DFT results

- BaHfSe3 (P63/mmc), (10-10) surface: r²SCAN+rVV10 work function φ 4.37 eV
- LuScTe2 (R-3m, No. 166): DFT (r2SCAN) volume per atom 26.5 Å³/atom
- Sn4Sb (P-3m1, No. 164): DFT (r2SCAN) bulk modulus B0 38 GPa
- ordered W0.5Mo0.5 (Cmmm, No. 65): Ziman's formula (on r²SCAN's electron-phonon coupling, with PBEsol's spin-orbit correction) d ln ρe-ph/dT at T = 300 K (r2SCAN, SOC-corrected where applicable) 0.378 % per K
- NdBiBr (P4/nmm, No. 129), (100)-oriented surface: r²SCAN+rVV10 work function φ 3.61 eV
- Ti5Pt3 (P6_3/mcm, No. 193), (10-12)-oriented surface: DFT-PBEsol surface energy 2.05 J/m2
- HoYO2(O2) (Cm, No. 8): DFT (r2SCAN) (remark: 4f moments left out) net spin moment 0.00 μB/atom
- CaB6 (Pm-3m, No. 221): DFT (r2SCAN) bulk modulus B0 155 GPa; vs observed: bulk modulus 170 GPa (powder, synchrotron XRD in a diamond anvil cell at room temperature)
- Hf3TiNi4Ge4 (I-42m), (100) surface, no spin: DFT (r2SCAN) surface energy 2.25 J/m2
- FeTi6SbO16 (C2/m, No. 12): DFT (r2SCAN) bulk modulus B0 226 GPa
- KTlBi2Te4 (R-3m): r²SCAN+rVV10 heat of formation -0.54 eV atom⁻¹
- CaGeN2 (P4_12_12, No. 92): hybrid DFT (HSE06) theoretical band gap 4.07 eV
- Na2Ca2N (P-3m1), (01-19) surface: r²SCAN+rVV10 (remark: perhaps lowered by a distortion) surface energy 0.47 J/m2
- NiTiTe2 (P-3m1, No. 164), (10-11)-oriented surface: DFT (r2SCAN) surface energy 0.29 J/m2
- Ho2Pt (Pnma, No. 62), (112)-oriented surface: DFT (r2SCAN) work function φ 3.44 eV
- Co2Pt3 (I4/mmm, No. 139), (105)-oriented surface: DFT (r2SCAN) surface energy 1.79 J/m2
- BeB2S4 (Pc, No. 7): DFT (r2SCAN) shear modulus of elasticity 74 GPa, modulus of elasticity 174 GPa
- NiSeO4 (Cmcm): r²SCAN+U shear modulus of elasticity 49 GPa, modulus of elasticity 124 GPa
- Ba2Hf2Ge3O12 (P212121): DFT (r2SCAN) heat of formation -2.79 eV atom⁻¹
- β-Sn (I4_1/amd, No. 141): DFT (r2SCAN) volume per atom 27.6 Å³/atom; vs observed: volume 27.06 Å³/atom (298 K, diffraction)
- monoclinic AlNbO4: DFT (r2SCAN) density 4.33 g cm⁻³, E_compound − E_competing phases -27 meV atom⁻¹, cohesive energy per atom 6.66 eV atom⁻¹
- BaPb4O5 (P4/n): HSE06, of the electrons alone, at long wavelengths birefringence δ 0.115, refraction index 2.124
- Cs4TiO4 (P-1, No. 2): DFT (r2SCAN) bulk modulus B0 27 GPa
- CoS (F-43m, No. 216): DFT (r2SCAN) largest local moment 2.15 μB, saturation magnetization 0.00 T, FM stabilisation energy against the most favourable competing order -207 meV per magnetic atom
- Bi14O14(TeO3)4Te3 (Fmm2): r²SCAN+rVV10 heat of formation -1.22 eV atom⁻¹
- Zn2BeTe3 (Cmc2_1, No. 36): r²SCAN+rVV10 shear modulus of elasticity 30 GPa, modulus of elasticity 75 GPa
- CuBeO2 (P4_2/mmc, No. 131), temperature: 300, grain: 20: Boltzmann equation in r²SCAN+U mean relative phonon linewidth at 300 K (BTE, r2SCAN+U) 0.46 %, relative contribution of phonon coherences to the lattice thermal conductivity at 300 K (BTE, r2SCAN+U) 0.45 %
- Ti2WB4 (Imm2): DFT (r2SCAN) volume per atom 9.5 Å³/atom
- Sm5YN4 (P2/c, No. 13): DFT (r2SCAN) shear modulus of elasticity 43 GPa, modulus of elasticity 111 GPa
- W2SiSe4S2 (P-3m1, No. 164): r²SCAN+rVV10 density 7.22 g cm⁻³, E_compound − E_competing phases 50 meV atom⁻¹, cohesive energy per atom 4.91 eV atom⁻¹
- Cu3HfO4 (C2/m, No. 12): r²SCAN+U largest local moment 0.67 μB, saturation magnetization 0.00 T, FM stabilisation energy against the most favourable competing order -6 meV per magnetic atom
- K2ZnSnTe4 (I-42m, No. 121), temperature: 300: r²SCAN+rVV10 max. principal κL (300 K, BTE, r2SCAN) 2.57 W/mK, isotopically pure average lattice thermal conductivity at 300 K (r2SCAN, BTE) 1.57 W/mK, proportion of heat-carrying phonon scattering due to four-phonon interactions in an r2SCAN BTE calculation at 300 K 11.0 %, cutoff MFP giving half of the total lattice thermal conductivity at 300 K by the BTE with the r2SCAN meta-GGA 21.9 nm, κL along a at 300 K (BTE, r2SCAN) 1.03 W/mK, b-axis κl at T = 300 K obtained by solving the BTE with the r²SCAN functional 1.03 W/mK